First-principles data

| Crystal | Space group | Case | Theory | Volume per atom [A^3/atom] | lab value |
|---|---|---|---|---|---|
| Cd2HgZnTe4 | P3m1 | - | r2SCAN | 34 | - |
| orthorhombic Ba₄PSb | #63 | - | PET-MAD-S 1.6 (machine-learned potential) | 39 | - |
| tetragonal titanium(IV) selenide | #136 | - | PET-OMAD-S (machine-learned potential) | 22 | TiSe2 (P-3m1): volume = 21.80 Å³/atom (diffraction) |
| tetragonal AuCu₃Zn₄ | #123 | - | r2SCAN | 13 | - |
| wurtzite BP | P63mc | -3.6% uniaxial strain along [0001] | GFN1-xTB (tight binding) | 12 | unstrained BP (F-43m): volume = 11.68 Å³/atom (diffraction) |
| CuAu-type GaInP₂ | - | - | GFN1-xTB (tight binding) | 24 | - |
| trigonal C₃Nb₂Si₃W₄ | #156 | - | PBEsol | 13 | - |
| TeO2 | C2 | - | optB88-vdW | 15 | TeO2 (P41212): volume = 14.66 Å³/atom (diffraction) |
| monoclinic AuNaSe₂Sr | #13 | - | r2SCAN | 28 | - |
| monoclinic Bi₄SSeTe₄ | #6 | - | BEEF-vdW | 35 | - |
| tetragonal Nb₃Se₂Ta | #99 | +1.5% biaxial strain in the (001) plane | HSE06+D3(BJ) | 17 | - |
| trigonal CGeSi₆ | #156 | +1% biaxial strain in the (0001) plane | HSE06 | 18 | - |
| monoclinic Ba₂Bi₂O₂Te₃ | #12 | - | HSE12s | 31 | - |
| tetragonal AlZnZr₂ | #123 | - | r2SCAN | 19 | - |
| Sr3Al2As4 | C2/c | at 1 GPa | r2SCAN | 26 | - |
| Cd2SiGeP2Bi2 | C2 | - | r2SCAN+D3(BJ) | 27 | - |
| rhombohedral Cs₄IP | #166 | - | PBEsol | 54 | - |
| Cs3Bi3Se5S | Cm | - | PBEsol | 32 | - |
| ZrTiNi2Ge2 | R3m | - | PBEsol | 16 | - |
| tetragonal CaO₅Sr₄ | #87 | - | vdW-DF3-opt2 | 16 | - |
| Mg4ZnS2Se3 | Imm2 | -0.75% biaxial strain in the (001) plane | r2SCAN | 24 | - |
| orthorhombic BaMnN₃ | #63 | - | r2SCAN+rVV10 | 14 | - |
| tetragonal CuLi₂Ni₅ | #139 | - | PET-OMat-S (machine-learned potential) | 11 | - |
| Mg3CdS3Se | Cm | - | r2SCAN+SOC | 24 | - |